DFT results

half-Heusler NiTiSb was studied in PBE+D3, where its energy of formation equals -0.5 eV per atom.
α-bismuth oxide (P21/c, no. 14) (on the r2SCAN structure) was studied in RPA, where its energy of formation equals -1.3 eV per atom. In the lab, it shows a formation enthalpy of -573.9 kJ/mol, or -1.1896 eV/atom (α (bismite), 298 K).
Within BEEF-vdW, with its ensemble's spread, CdCl2-type nickel chloride is found to have an energy of formation of -0.8 eV per atom. Experiment gives it a formation enthalpy of -304.8 kJ/mol, or -1.053 eV/atom (298 K, JANAF review of thermochemical data).